Computed values

Q: What does PBEsol give for MoSeO4 (space group P2/m) (at 2.5 GPa)?
A: The atomic volume is 11.3 Å³/atom.

Task: estimate the SevenNet-0 (machine-learned potential) result for ordered Hf$_{0.75}$Ti$_{0.25}$N (space group Pm$\bar{3}$m) (-1% biaxial strain in the (111) plane).
Answer: atomic volume 11.2 Å³/atom

Task: estimate the r2SCAN result for ordered In$_{0.5}$Al$_{0.5}$HfO$_3$ (space group P4/mmm).
Answer: atomic volume 13.2 Å³/atom

Q: What does PET-OMat-S (machine-learned potential) give for Na9Ga4 (space group Cmcm) (-1.5% biaxial strain in the (001) plane)?
A: The atomic volume is 26.2 Å³/atom.

Task: estimate the LDA result for ZrC$_2$ (space group I4$_1$/amd).
Answer: atomic volume 16.1 Å³/atom

Task: estimate the SevenNet-0 (machine-learned potential) result for Ba$_3$BPO$_3$ (space group P6$_3$/mmc).
Answer: atomic volume 23.1 Å³/atom
Experiment gives it a volume of 22.13 Å³/atom (diffraction).

Task: estimate the rigid-ion Morse (force field) result for ordered Zr$_{0.25}$Ti$_{0.75}$O$_2$ (space group C222) (-2.4% biaxial strain in the (100) plane).
Answer: atomic volume 11.8 Å³/atom

Task: estimate the PET-OMat-S (machine-learned potential) result for Pb$_2$SnTiO$_6$ (space group P4mm) (at 12 GPa).
Answer: atomic volume 12.5 Å³/atom